Within GGA-PBE, P substituting for O (site 1 of 3) in Cd2V2O7 in C2/m (1 in 21) is found to have a length of lattice vector a of 7.233 Å, a lattice constant b of 9.182 Å, a lattice constant c of 5.167 Å, a ⟨d⟩ from the doped site to its 2 NNs of 2.253 Å and a volumetric strain based on volume per atom of 2.715 %.

Within PBE+D3(BJ), a sheet of InS in C2/m (1 layer) is found to have a cleavage energy of 0.5 J/m².

Within r²SCAN+rVV10, monoclinic TaW₂Mo(001) in C2/c (4.5 Å film) is found to have a work function φ of 4.7 eV.

hexagonal Be₃La₂As₄ in P-6m2 was studied in GGA-PBE, where its ΔH_f equals -0.6 eV per atom.

cubic SrF2 in Fm-3m was studied in GGA-PBE, where its cell volume per atom equals 17 Å³/atom. In experiments on SrF2 (Fm-3m), the volume is 16.26 Å³/atom (diffraction).

trigonal SnGe₅ in P3m1 was studied in GGA-PBE, where its length of lattice vector a equals 4.184 Å and its lattice constant c equals 10.27 Å.

An ultrathin sheet of ε-GaSe (3 layers) was studied in HSE06@PBE, where its electron affinity χ equals 3.7 eV. When GaSe (phase not stated) is measured, the electron affinity is 3.35 eV.

Within GGA-PBEsol, a neutral silver monovacancy (V_Ag) in rhombohedral AgCoO₂ in R-3m (28-atom cell, from the pure elements) is found to have a ΔE_f of 0.5 eV.

Within HSE06@PBE, rhombohedral KAsF₆(11-20) in R-3 (7.4 Å film) is found to have an electron affinity χ of 3.3 eV.

tetragonal BaCr₂As₂(101) in I4/mmm (3.8 Å film) was studied in GGA-PBEsol (remark: not the ground state), where its mean density of states in a window of roughly ±0.2 eV centred on E_F equals 0.375 states/eV per atom and its maximum atom-resolved spin moment equals 3.241 μ_B.

Within PBE+D3, a neutral Cu vacancy in Cu in Fm-3m (27-atom cell, from the pure elements) (remark: doubtful: it includes the strain energy of another functional's geometry) is found to have a ΔE_f of 1.3 eV. When Cu (Fm-3m) is measured, the vacancy formation energy is 1.17 eV (monovacancy, trapping model analysis, positron annihilation).

A neutral silicon monovacancy (V_Si) (site 2 of 5) in monoclinic ordered Ge₀.₅Si₂.₅N₄ in Pm (28-atom cell, from the pure elements) was studied in PET-OMat-S (machine-learned potential), where its ΔE_f equals 11.2 eV.

A neutral Sr vacancy in SrTiSi2 in Pmc21 (32-atom cell, from the pure elements) was studied in PET-OMat-S (machine-learned potential), where its ΔE_f equals 2.0 eV.

trigonal B₂NP(11-20) in P3m1 (8.6 Å film) was studied in GGA-PBE (remark: doubtful: it includes the strain energy of another functional's geometry), where its surface energy equals -0.2 J/m².

An ultrathin sheet of monoclinic ordered Mg₀.₅Zn₀.₅I₂ in P2/m (1 layer) was studied in HSE06@PBE, where its calculated minimum direct band gap equals 3.277 eV.

Within GGA-PBE, rhombohedral LaLuAl₂O₆ in R3 is found to have a bulk modulus B of 166 GPa.

Within GGA-PBE, carbon substituting for nitrogen (C_N) in willemite-II Si₃N₄ in I-43d (1 in 16) is found to have a cell spin magnetic moment of 0.999 μ_B and a maximum atom-resolved spin moment of 0.346 μ_B.

Within optB88-vdW, monoclinic NiAl₂ in P2₁/m is found to have a mean density of states in a window of roughly ±0.2 eV centred on E_F of 0.457 states/eV per atom.

Within GGA-PBEsol, MgZnSn2O6 in R3 is found to have a cell volume per atom of 11 Å³/atom.

Within revPBE, germanium substituting for gallium (Ge_Ga) in rhombohedral ordered In₀.₅Ga₀.₅N in R3m (1 in 7) (remark: doubtful: it includes the strain energy of another functional's geometry) is found to have a substitution energy E_sub of 0.9 eV.

Within optB88-vdW, cubic NbAl₁₂(001) in Im-3 (7.6 Å film) (remark: doubtful: it includes the strain energy of another functional's geometry) is found to have a surface energy of 1.0 J/m².

orthorhombic PtGe(010) (7.5 Å film) was studied in optB88-vdW (remark: doubtful: it includes the strain energy of another functional's geometry), where its surface energy equals 1.3 J/m².

An ultrathin sheet of monoclinic ZrSSe in Cm (1 layer) was studied in LDA (remark: doubtful), where its ionization potential equals 6.3 eV.

Within LDA, boron substituting for carbon (B_C) in V₂AlC MAX phase (1 in 8) (remark: doubtful: it includes the strain energy of another functional's geometry) is found to have a substitution energy E_sub of 0.8 eV.